DFT results

1. ordered Mg₀.₇₅Hg₀.₂₅S₀.₂₅Te₀.₇₅ [No. 25], -1% [100] uniaxial strain: PBE0+D3(BJ)-ATM calculated VBM–CBM gap 2.6 eV
2. ordered Si₀.₂₅Ge₀.₇₅O₂ [No. 71], -1% isotropic strain within the (001) plane: HSE06@PBE calculated VBM–CBM gap 4.0 eV
3. HfO2 [Pca21], -1.6% uniaxial strain along [010]: HSE06@PBE calculated VBM–CBM gap 6.3 eV; vs experimental value: unstrained HfO2 (phase not stated): band gap 5.68 eV (approximate value)
4. aluminum monoselenide, two-dimensional (2D) nanosheet: r2SCAN meta-GGA calculated VBM–CBM gap 2.3 eV
5. ordered Zr₀.₅Ti₀.₅O₂ [No. 119], -1% isotropic strain within the (001) plane: GW (G0W0@PBEsol) calculated VBM–CBM gap 4.2 eV; vs experimental value: unstrained Zr0.5Ti0.5O2 (alloy, Pbcn): band gap 3.65 eV (diffuse reflectance at room temperature)
6. magnesium germanium nitride [No. 166], +1.6% [0001] uniaxial strain: PBE+D2 calculated VBM–CBM gap 2.1 eV; vs experimental value: MgGeN2 (Pna21): band gap 4.28 eV (film, optical transmittance)
7. ZnGeO3 [Ibam]: PBE0@PBE calculated VBM–CBM gap 5.0 eV
8. lanthanum aluminate [No. 156]: HSEsol calculated VBM–CBM gap 2.6 eV; vs experimental value: LaAlO3 (amorphous): band gap 5.6 eV